Compound	Space group	System	Method	Volume [Å³ per atom]	expt.
Ca2FeCoO6	Fm-3m	-	PET-OMat-S (machine-learned potential)	11.0	-
ordered Sn0.25Si0.75O2	P3	-	DFT (LDA)	17.2	-
cubic perovskite PbTiO3	-	initial space group: Pm-3m	DFT (LDA)	11.7	PbTiO3 (P4mm): volume 12.66 Å³/atom (90 K, diffraction)
WMoN2	P3m1	-	PET-OMat-S (machine-learned potential)	10.2	-
HfWO5	I4mm	under 12 GPa pressure	PET-OMAD-S (machine-learned potential)	16.3	-
TiBiFe2O6	R3	under uniaxial strain of -1.6% in the [0001] direction	DFT-PBEsol	11.2	-
ordered Si1.5Ge0.5C	P3m1	-	DFT-PBEsol	12.9	-
C15 ScAl2	Fd-3m	-	DFT-PBE	18.2	-
zinc-blende GaP	F-43m	-	AM05	20.5	volume 20.24 Å³/atom (diffraction)
alpha-PbO2-type TiO2	-	under uniaxial strain of -0.8% in the [001] direction	GFN1-xTB (tight binding)	9.1	unstrained TiO2 (P42/mnm): volume 10.38 Å³/atom (diffraction)
TaVS5	I4mm	under 4 GPa pressure	DFT-PBEsol	28.8	-
TiCo	Pm-3m	+1.5% biaxial strain in the (001) plane	DFT-r2SCAN	13.6	-